DFT results

formula  symmetry  case  functional  average volume per atom [Å^3/atom]  experiment
NaBaMgGaSe2S2  P-4  -  r²SCAN  25.9  -
hexagonal Sc2NiAs2  #194  -  r²SCAN  17.8  -
orthorhombic SrMgSnO4  #26  -  r²SCAN  12.2  -
hexagonal LaNb3O6  #182  -  r2SCANh  13.6  -
orthorhombic Ba6Pt2TlBi  #38  -  r2SCAN+rVV10  40.4  -
monoclinic TlCu2TaTe4  #5  -  r2SCAN+rVV10  29.8  -
orthorhombic Er2Ni2Si3  #63  -  r²SCAN  16.0  -
monoclinic Ca2Pd3O8  #12  non-spin-polarized  r2SCAN+rVV10  12.6  -
rhombohedral Ti2Be3Si  #166  -  r²SCAN  11.5  -
orthorhombic GeMoO4  #65  -  r2SCAN+U  10.4  -
monoclinic CuAlSi2N4  #7  -  r2SCAN+rVV10  9.8  -
Ra2CuO3  Cmcm  -  r2SCAN+U  18.3  -
tetragonal Li2PdH4  #139  -  r²SCAN  9.4  -
triclinic Rb2KBa2W2O8(AsO4)  #2  -  r²SCAN  20.7  -
monoclinic strontium metaborate  #14  -  r²SCAN  12.3  SrB2O4 (Pbcn): volume = 12.26 Å³/atom (293 K, diffraction)
orthorhombic AgIn2  #64  non-spin-polarized  r²SCAN  23.2  AgIn2 (I4/mcm): volume = 22.17 Å³/atom (diffraction)